Computed values

Formula  Symmetry  System  measured  Theory  Volume per atom [Å3/atom]
Ag3AuIr4(SO4)8  #12  -  -  HSE06  13.7
MnAs4  #12  -  -  r2SCAN  21.3
Y2Co3Si  R-3m  -  -  PBEsol  14.7
BaVN2  #64  -  -  r2SCAN  16.5
Ra4Zr3O10  #139  -  -  r2SCAN  16.4
InZr4Te8  #166  -  -  r2SCAN+rVV10  32.6
Li2MgZrO4  Imm2  -  -  r2SCAN+rVV10  9.8
chalcopyrite copper gallium telluride  #122  -  -  r2SCAN+rVV10  26.9
SrEr2O4  #62  -  -  r2SCAN+rVV10  14.1
La4PtTe3  #65  -  -  HSE06  32.6
CsNa3Li12Ge4O16  #87  -  -  r2SCAN  11.2
Pb2Nb2O7  #36  -  -  HSE06  14.3
KTP-type silver titanyl phosphate  -  -  -  r2SCAN  12.9
hexagonal Bi2Ge2Te5  -  -  -  r2SCAN+rVV10  31.2
Mg7CdZn16As16  #12  -  -  B3LYP  20.3
AgB26N27  Cm  -  -  r2SCAN+rVV10  9.3
Sn3Te2Se  #164  -  -  PBEsol  29.3
AgAl31O48  #146  -  -  r2SCAN  8.6
Ba3InN  #221  nonmagnetic calculation  -  r2SCAN  34.7
CaRh2B2O  #139  -  -  r2SCAN  12.1
CuIn3P2Te2  #115  -  -  HSE06  28.0
SrZn7O8  #8  -  -  HSE06  12.8
HfNb2Mo  #216  -  -  r2SCAN  18.1
KNaTe  #62  -  volume = 33.78 Å³/atom (diffraction)  HSE06+D3  31.0
Nb3SeI3Cl4  #156  -  -  rev-vdW-DF2  26.5
ScGa8V7O24  #164  -  -  r2SCAN+U  10.4
Sc3In6Zr6CTe18  #8  nonmagnetic calculation  -  r2SCAN+rVV10  30.4
Ti3SnO8  Immm  -  -  r2SCAN  10.8
CoNiSi4  #123  -  -  LDA  12.4
Sc2GeTe4  C2/m  -  -  r2SCAN  30.1
La6CoIn2  #12  -  -  r2SCAN  31.8
Na2Mo2O5(SeO3)2  #15  -  -  HSE06  13.7